DFT results

We ran LDA on TaNbN2 (C2/m) (-1.5% biaxial strain in the (001) plane) and found that its computed band gap is 0.00 eV.
When ordered MoSe$_{1.25}$S$_{0.75}$ (#8) is calculated with vdW-DF-cx, the computed band gap is 0.89 eV.
We ran SCAN on AlO$_{3}$Sc (#161) and found that its computed band gap is 5.36 eV.
We ran RPBE on O$_{4}$PdScY (#107) (remark: doubtful: the gap is so narrow that the bands may be crossed or inverted) and found that its computed band gap is 0.13 eV.
In experiments on Ba0.5Sr0.5TiO3 (alloy, Pm-3m), the optical gap is 3.96 eV (film). When BaSrTi2O6 (Pm) (-1.5% uniaxial strain along [100]) is calculated with HSE06, the computed band gap is 3.41 eV.
In the lab, unstrained LiNbO3 (trigonal, R3c) shows a band gap of 4.0 eV. When LiNbO$_{3}$ (#14) (under uniaxial strain of -2.25% in the [100] direction, other dimensions fixed) is calculated with HSE06, the computed band gap is 4.90 eV.
Experiment gives Al1.5Ga0.5O3 (alloy, R-3c) a band gap of 7.88 eV (film, XPS energy-loss onset). We ran PBE0@PBE on ordered Al$_{1.5}$Ga$_{0.5}$O$_{3}$ (#146) and found that its computed band gap is 7.42 eV.
Experiment gives Mg0.5Zn0.5O (alloy) a band gap of 4.5 eV (film). We ran HSE06@PBE on ordered Mg$_{0.5}$Zn$_{0.5}$O (#8) (+1.2% axial strain in the [010] direction) and found that its computed band gap is 3.65 eV.
When ordered Ge$_{0.25}$Si$_{0.75}$O$_{2}$ (#5) (under biaxial strain of +1% in the (001) plane) is calculated with HSE06@PBE, the computed band gap is 6.55 eV.
Experiment gives unstrained CSi (6H, P63mc) a band gap of 3.05 eV (298 K). We ran PBE on moissanite-6H (CSi) (under biaxial strain of +0.8% in the (0001) plane) and found that its computed band gap is 2.00 eV.
We ran PBE on Mn2FeNi3 (Pmmm) (-3% uniaxial strain along [100], other dimensions held) and found that its computed band gap is 0.00 eV.
In experiments on unstrained BaF2 (cubic fluorite, Fm-3m), the band gap is 11.0 eV. We ran GW (G0W0 from PBEsol) on BaF$_{2}$ (#225) (at the lattice parameters of SrF$_{2}$) and found that its computed band gap is 10.33 eV.
We ran LDA on S$_{2}$Se$_{2}$Te$_{2}$Zr$_{3}$ (#12) and found that its computed band gap is 0.00 eV.
We ran PBEsol on MgCu2-type BaPd$_{2}$ (under biaxial strain of +1.6% in the (001) plane) and found that its computed band gap is 0.00 eV.
When ordered Ge$_{0.375}$Si$_{0.625}$ (#8) (-0.75% axial strain in the [100] direction) is calculated with GFN1-xTB (tight binding), the computed band gap is 0.26 eV.
When ordered Ge$_{1.5}$Si$_{1.5}$N$_{4}$ (#9) (under biaxial strain of -1.5% in the (100) plane) is calculated with WC, the computed band gap is 3.46 eV.
We ran HSE06@PBE on BiO$_{4}$Sb (#65) (under uniaxial strain of +2.4% in the [010] direction, other dimensions fixed) and found that its computed band gap is 1.92 eV.
We ran HSE06 on monoclinic Cr$_{3}$Te$_{4}$ (ISPIN = 1) and found that its computed band gap is 0.00 eV.
In the lab, unstrained Nb2O5 (amorphous) shows a band gap of 3.4 eV. When B-Nb$_{2}$O$_{5}$ (+1% axial strain in the [010] direction) is calculated with PBEsol, the computed band gap is 2.40 eV.
We ran GFN1-xTB (tight binding) on NbS$_{8}$W$_{3}$ (#187) (under uniaxial strain of +2% in the [0001] direction, other dimensions fixed) and found that its computed band gap is 0.00 eV.
We ran HSE06@PBE on PbZrO3 (Pnma) and found that its computed band gap is 3.80 eV.
When ordered Sn$_{0.375}$Si$_{0.125}$Ge$_{0.5}$ (#8) (under biaxial strain of +1% in the (001) plane) is calculated with PBEsol, the computed band gap is 0.00 eV.
When BiRh (P63/mmc) is measured, the band gap is 0 eV (B8_1, a metal, no gap). We ran AM05 on NiAs-type BiRh (#194) and found that its computed band gap is 0.00 eV.
As measured, unstrained NSc (Fm-3m) has a band gap of 0.9 eV. We ran LAK on rock salt NSc (under biaxial strain of +2.4% in the (001) plane) and found that its computed band gap is 0.53 eV.